{"formula": "ZrSi2Ge", "sg": "I4/mmm", "xc": "DFT (PBEsol)", "remark": "without LO-TO splitting", "ω_max(Γ) [cm^-1]": 254}
{"formula": "B2PAs", "sg": "Pmc21", "case": "+2.4% biaxial strain in the (001) plane, other dimensions held", "xc": "GFN1-xTB (tight binding)", "remark": "without LO-TO splitting", "ω_max(Γ) [cm^-1]": 720}
{"formula": "NiAl3", "sg": "C2/m", "case": "+2% uniaxial strain along [100]", "xc": "PET-OMAD-S (machine-learned potential)", "remark": "without LO-TO splitting", "ω_max(Γ) [cm^-1]": 392}
{"formula": "Mo3S3Se2Te", "sg": "Cm", "case": "+1.5% equibiaxial strain in (001)", "xc": "MACE-MPA-0+D3(BJ) (machine-learned potential)", "remark": "without LO-TO splitting", "ω_max(Γ) [cm^-1]": 407}
{"formula": "Mn2B (dimanganese boride)", "sg": "I4/mcm", "case": "-1% equibiaxial strain in (100)", "xc": "MACE-MPA-0 (machine-learned potential)", "remark": "without LO-TO splitting", "ω_max(Γ) [cm^-1]": 431}
{"formula": "bismuth aluminum oxide (BiAlO3)", "sg": "P4mm", "case": "at 10 GPa", "xc": "DFT (PBEsol)", "remark": "without LO-TO splitting", "ω_max(Γ) [cm^-1]": 758}
{"formula": "C4F12P2", "sg": "P-1", "case": "at 0.5 GPa", "xc": "r²SCAN+D3(BJ)", "remark": "without LO-TO splitting", "ω_max(Γ) [cm^-1]": 1188}
{"formula": "rubidium potassium thallium iodide (RbK2TlI4)", "sg": "P2/m", "xc": "DFT (r2SCAN)", "remark": "without LO-TO splitting", "ω_max(Γ) [cm^-1]": 116}
{"formula": "Sr4Ti3O10", "sg": "I4/mmm", "xc": "r²SCAN+D3(BJ)", "remark": "without LO-TO splitting", "ω_max(Γ) [cm^-1]": 749}
{"formula": "titanium niobium aluminum carbide (TiNbAlC)", "sg": "P-6m2", "xc": "DFT (PBEsol)", "remark": "without LO-TO splitting", "ω_max(Γ) [cm^-1]": 659}
{"formula": "BaPbWO6", "sg": "P312", "xc": "DFT (r2SCAN)", "remark": "without LO-TO splitting", "ω_max(Γ) [cm^-1]": 765}
{"formula": "indium gallium arsenide (InGaAs2)", "sg": "Cm", "xc": "DFT (r2SCAN)", "remark": "without LO-TO splitting", "ω_max(Γ) [cm^-1]": 249}
{"formula": "intermetallic Ti3MoRu2", "sg": "P4/mmm", "case": "keeping the Zr3MoRu2 lattice", "xc": "PET-OMat-S (machine-learned potential)", "remark": "without LO-TO splitting", "ω_max(Γ) [cm^-1]": 267}
{"formula": "HfO2", "sg": "P42/nmc", "xc": "DFT (r2SCAN)", "remark": "without LO-TO splitting", "ω_max(Γ) [cm^-1]": 688, "measured": "HfO2 (P21/c): highest zone-centre phonon 773 cm⁻¹ (Raman scattering)"}
{"formula": "SrAl2S4 (strontium thioaluminate)", "sg": "I422", "xc": "r²SCAN+D3(BJ)", "remark": "without LO-TO splitting", "ω_max(Γ) [cm^-1]": 523}
{"formula": "SiSn", "sg": "P3m1", "xc": "DFT (r2SCAN)", "remark": "without LO-TO splitting", "ω_max(Γ) [cm^-1]": 351}
{"formula": "CrSi2", "sg": "P4/mmm", "xc": "DFT (PBEsol)", "remark": "not the ground state; without LO-TO splitting", "ω_max(Γ) [cm^-1]": 460, "measured": "CrSi2 (P6422): highest zone-centre phonon 456 cm⁻¹ (single crystal, 295 K, circularly polarised Raman)"}
{"formula": "intermetallic Y2HfTi3Ir4", "sg": "C222", "xc": "DFT (PBEsol)", "remark": "without LO-TO splitting", "ω_max(Γ) [cm^-1]": 323}
{"formula": "SO2 (sulfur dioxide)", "sg": "Aea2", "xc": "r²SCAN+D3(BJ)", "remark": "without LO-TO splitting", "ω_max(Γ) [cm^-1]": 1322, "measured": "highest zone-centre phonon 1322 cm⁻¹ (infrared absorption)"}
{"formula": "SrCaPt2Al", "sg": "Imm2", "xc": "PET-MAD-S 1.6 (machine-learned potential)", "remark": "without LO-TO splitting", "ω_max(Γ) [cm^-1]": 318}
{"formula": "titanium cobalt silicide (TiCoSi)", "sg": "P4/nmm", "xc": "BEEF-vdW", "remark": "without LO-TO splitting", "ω_max(Γ) [cm^-1]": 415}
{"formula": "metacinnabar (mercury sulfide)", "xc": "optPBE-vdW", "remark": "without LO-TO splitting", "ω_max(Γ) [cm^-1]": 150, "measured": "HgS (F-43m): highest zone-centre phonon 177 cm⁻¹ (film, optical spectra)"}
{"formula": "intermetallic Ta3NbRe2", "sg": "P4/mmm", "xc": "hybrid DFT (HSE06)", "remark": "without LO-TO splitting", "ω_max(Γ) [cm^-1]": 245}
{"formula": "titanium vanadium palladium silicide (TiVPd2Si4)", "sg": "P4/mmm", "xc": "DFT (r2SCAN)", "remark": "without LO-TO splitting", "ω_max(Γ) [cm^-1]": 348}